Formula; Symmetry; Case; Functional; Bulk modulus [GPa]; measured
cubic double perovskite AlO6Sr2Ta; -; -; r²SCAN; 188; -
molybdenum iron boride Mo2FeB2; P-6m2; -; r²SCAN; 218; -
titanium chromium boride TiCrB4; P6/mmm; no spin; r²SCAN; 282; -
CsFe12O48Si16; P1; -; r2SCAN+U+rVV10; 58; -
intermetallic Co4IrGa8; P4/mmm; -; r²SCAN; 128; -
ScFeRh2; Fm-3m; -; r²SCAN; 175; -
CuO8P2Zn2; I4cm; -; r²SCAN; 84; -
manganese oxide MnO; Pm-3n; -; r2SCAN+U; 96; MnO (rock salt, Fm-3m): bulk modulus 147.27 GPa (296 K, adiabatic, pulse ultrasonics)
intermetallic Mo3Cr; P4/nmm; -; r²SCAN; 205; -
titanium iron germanide Ti3Fe4Ge; Im-3m; -; GGA-PBEsol; 220; -
intermetallic Fe7Al8; P4/mmm; -; r²SCAN; 105; -
scandium fluoride ScF3; P6/mmm; -; r²SCAN; 72; ScF3 (Pm-3m): bulk modulus 61 GPa (290 K, neutron powder diffraction)
cobalt manganese oxide CoMnO3; R-3; -; r2SCAN+U; 194; -
SeTeZn2; I-42d; -; r2SCAN+rVV10; 59; -
F3HMg4MnO17P4V3; P1; -; r2SCAN+U; 78; -
KCrTeSe; F-43m; -; r2SCAN+rVV10; 46; -
zinc-blende CrN; -; -; r²SCAN; 222; CrN (Pnma): bulk modulus 262 GPa (powder, 295 K, synchrotron XRD in a diamond-anvil cell)
V3Si2O5(OH)4; P31m; -; r2SCAN+U; 64; -
MgHf2Ta2N6H2; R-3m; -; r²SCAN; 114; -
lithium titanium oxide LiTiO2; Imma; -; r²SCAN; 175; -
half-Heusler AuBiCa; -; -; r2SCAN+rVV10; 61; -
Ca2Sn; Pnma; -; r²SCAN; 33; -
lithium vanadium molybdenum nitride Li2VMo3N6; P6_322; -; r²SCAN; 254; -
MnGeO4; Pmmm; -; r²SCAN; 255; -
intermetallic Mn5Al8; I-43m; -; r²SCAN; 105; -
trigonal Ge2Sb2Te5; -; -; r2SCAN+D4; 34; bulk modulus 44 GPa (trigonal, 298 K, Birch-Murnaghan fit, K' fixed at 4, high-pressure X-ray diffraction)
half-Heusler TiIrSb; F-43m; -; r²SCAN; 172; -
intermetallic Co2HfIn; Fm-3m; -; r²SCAN; 146; -
rutile-type O2Si; -; -; r²SCAN; 311; bulk modulus 316 GPa (stishovite)
yttrium manganese germanide Y2Mn3Ge; R-3m; -; r²SCAN; 67; -
HfFe3Co8Ga4; R-3m; -; r²SCAN; 193; -
tungsten sulfide W26S53; P1; -; r2SCAN+D4; 50; -